| Formula | Symmetry | System | Theory | Remark | Result | experiment |
|---|---|---|---|---|---|---|
| O8 Sb1 Ta1 Y2 | Cm, no. 8 | - | r2SCAN | doubtful: it includes the strain energy of another functional's geometry | E_form -3.00 eV atom⁻¹ | - |
| In2Ga2P3As | R3m | -3% uniaxial strain along [0001] | r2SCAN | - | electron effective mass 0.18 m₀ | - |
| beta-indium(II) selenide | P6₃/mmc, no. 194 | - | PBE+D4+SOC | - | cell volume per atom 29.4 Å^3/atom | - |
| Cd2 Ga3 In1 O8 | R3̄m, no. 166 | (0001) biaxial strain, ε = +1.2% | PBEsol | - | cell volume per atom 12.2 Å^3/atom | - |
| CuAlTe2 | I-42d | - | PET-OMAD-S (machine-learned potential) | - | cell volume per atom 27.0 Å^3/atom | - |
| strontium lanthanum gallate | I4mm, no. 107 | [110] axis strained uniaxially by +1% | WC | - | hole eff. mass (directional harmonic avg.) 2.286 m₀; strain energy Es 0.787 meV/atom; uniaxial stress (tension positive) 1.893 GPa | - |
| magnesium germanium nitride | P3m1, no. 156 | - | LDA | - | theoretical minimum direct band gap 0.379 eV | MgGeN2 (Pna21): band gap 4.28 eV (film, optical transmittance) |
| LiNbO2 | P63/mmc | -2% biaxial strain in the (11-20) plane | PBEsol | without LO-TO splitting | highest optical phonon frequency at Γ 722 cm^-1 | - |
| Al1 Ga1 N2 | P3m1, no. 156 | - | PBE+D3 | doubtful: it includes the strain energy of another functional's geometry | energy per atom referenced to the Cm-ordered phase with 56% unlike pairs 5.495 meV/atom | - |
| In4 S1 Se3 | P3m1, no. 156 | [112̄0]–[0001] shear strain: +6.75% | r2SCAN+D3(BJ) | - | mean NN distance 2.612 angstrom; minimum distance from S to its nearest neighbors 2.548 angstrom; longest S–X distance (X = first-shell neighbor) 2.550 angstrom | - |
| Al1 In1 N6 Sc3 Y1 | Pmm2, no. 25 | - | PBEsol | - | cell volume per atom 11.6 Å^3/atom | - |
| tetragonal rutile tin(IV) oxide | - | - | r2SCAN | doubtful: it includes the strain energy of another functional's geometry | E_form -1.88 eV atom⁻¹ | formation enthalpy -580.7 kJ/mol, or -2.006 eV/atom (tetragonal, 298 K) |
| F7 Mn3 Na1 | Imma, no. 74 | - | r2SCAN | - | net magnetic moment μ 0.00 Bohr magnetons per atom | - |
| SiC | P-6m2 | - | WC | - | DOS near EF (about ±0.2 eV) 0.293 states/eV per atom; ⟨vF⟩ 10.71 10⁵ m/s | - |
| beta-Sn3N4 | P63/m | - | HSE06+D3(BJ) | - | theoretical band-gap energy 1.43 eV | Sn3N4 (γ, spinel, Fd-3m): band gap 1.55 eV |
| silver monoiodide | F4̄3m, no. 216 | (001) biaxial strain, ε = +3% | GFN1-xTB (tight binding) | - | strain energy Es 5.983 meV/atom; avg. in-plane stress (+ = tension) 0.890 GPa | - |
| Pb8 S3 Se5 | Pm, no. 6 | - | HSE06 | - | theoretical minimum direct band gap 0.801 eV | - |
| 3R-tungsten(IV) sulfide | R3m, no. 160 | (0001) biaxial strain, ε = -2.25% | PBEsol+D3(BJ) | - | hole eff. mass (directional harmonic avg.) 0.645 m₀; strain energy Es 17.75 meV/atom; avg. in-plane stress (+ = tension) -7.966 GPa | WS2 (single layer, P63/mmc): hole mass 0.4 m_e (monolayer, film, 110 K, ARPES) |
| NbAs | I41md | - | PET-OMAD-S (machine-learned potential) | - | isotropic shear modulus μ (Hill approximation) 75.48 GPa; Hill-averaged Young's modulus 194.8 GPa; second-order elastic constant C11 242.3 GPa; second-order elastic constant C12 146.3 GPa; second-order elastic constant C13 110.3 GPa; second-order elastic constant C33 195.9 GPa | - |
| LaPd2Si3 | P6/mmm | - | PBE | - | E_form -0.62 eV atom⁻¹ | - |
| Ge3 Si1 | R3̄m, no. 166 | [112̄0]–[11̄00] shear strain: +1.5% | GFN1-xTB (tight binding) | - | strain energy Es 0.644 meV/atom; σ_shear 0.587 GPa | - |
| Cd1 Hg1 Mg2 Te4 | Cm, no. 8 | biaxially strained by +2% in the (010) plane, cell otherwise fixed | PBE | - | hole eff. mass (directional harmonic avg.) 0.212 m₀; strain energy Es 6.394 meV/atom; avg. in-plane stress (+ = tension) 1.437 GPa | - |
| Ag1 S1 Te1 Y1 | Pmm2, no. 25 | (001) biaxial strain, ε = +2% | r2SCAN | - | cell volume per atom 26.5 Å^3/atom | - |
| CdSbS2Br | C2/m | +1.5% uniaxial strain along [100] | PBEsol | - | static relative permittivity 43.1 | - |